Calculated properties

Ag2PdNiO4 in P2/m, +2% biaxial strain in the (001) plane by HSE06 => computed band gap 1.17 eV
ordered Mg0.5Zn0.5MoN2 in P-3m1 by HSE06 => computed band gap 1.39 eV
RuCo2Si2 in I4/mmm, +2% biaxial strain in the (001) plane by LDA => computed band gap 0.00 eV
ordered MgSe0.5Te0.5 in R-3m by HSEsol => computed band gap 1.11 eV
Sn5C3Si2 in Cm by HSE06 => computed band gap 0.00 eV
Si2CN4 in Aea2, +1% biaxial strain in the (001) plane, other dimensions held by EV93 => computed band gap 4.72 eV
VHfN2 in Pmmn, on the lattice of HfTiN2 by r²SCAN => computed band gap 0.00 eV
GdSiO in C2/m by r²SCAN => computed band gap 0.73 eV
SrSb in Immm by vdW-DF3-opt2 => computed band gap 0.00 eV
Al3AsTe2 in C2/m by HISS => computed band gap 0.00 eV
TaRb2F4 in I4/mmm, on the lattice of Rb2VF4 by HISS => computed band gap 0.00 eV
HfPbO3 in R3m by HSE06 => computed band gap 4.18 eV [expt.: HfPbO3 (perovskite, Pbam): band gap 3.4 eV (optical measurement)]
ordered Hf0.75Ti0.25S2 in R-3m by TASK => computed band gap 0.91 eV
ordered Hf0.5Zr0.5O2 in I-4m2, at 2.5 GPa by WC => computed band gap 4.04 eV
VNb3Si2C2 in P3m1 by HSE06 => computed band gap 0.00 eV
ordered K0.4Li0.6I in C2/m, +1.8% shear strain between [001] and [010] by DD-RSH-CAM+SOC => computed band gap 5.82 eV
MgCN2 in C2/m by TASK => computed band gap 5.17 eV
Hg2MgTe3 in Cm by HSE06 => computed band gap 0.97 eV
AgK3Rb2O2Te in Pmm2, +3% biaxial strain in the (100) plane, other dimensions held by DD-RSH-CAM => computed band gap 3.65 eV
CdK2Cl2Br2 in I4/mmm, on the lattice of Rb2CdCl2Br2 by HSE06 => computed band gap 3.97 eV
cubic FeVSb by HSEsol+SOC => computed band gap 1.38 eV
ordered In0.25Ga0.75P0.5As0.5 in R3m, +3.38% shear strain between [0001] and [1-100] by HSE06 => computed band gap 0.98 eV
VMgO2 in C2/m, -1% uniaxial strain along [100] by LC-ωPBE => computed band gap 8.73 eV
In2TaNbO8 in P2, +1.5% biaxial strain in the (010) plane by N12-SX => computed band gap 5.01 eV
RuPtO4 in Cmmm by HSE12s+SOC (remark: doubtful) => computed band gap 1.19 eV
hcp Al in P63/mmc, -1.6% uniaxial strain along [0001] by GW (G₀W₀@PBEsol) => computed band gap 0.00 eV [expt.: unstrained Al (Fm-3m): band gap 0 eV (a metal, no gap)]
ordered In0.5Al0.5BN2 in Pm, -0.75% uniaxial strain along [001] by revPBE0 => computed band gap 4.32 eV
Pt2PdCoN in P4/mmm by HSE06 => computed band gap 0.00 eV
SnTi2ZrS8 in P2/m, +1.5% biaxial strain in the (001) plane, other dimensions held by r²SCAN => computed band gap 0.18 eV
In2NAs in P3m1 by HSE06 => computed band gap 0.00 eV
TiIr2Au in P4/mmm, on the lattice of TiIr2Cu by r2SCAN+SOC => computed band gap 0.00 eV
Ni2PtMnN in P4/mmm by HSE06 => computed band gap 0.00 eV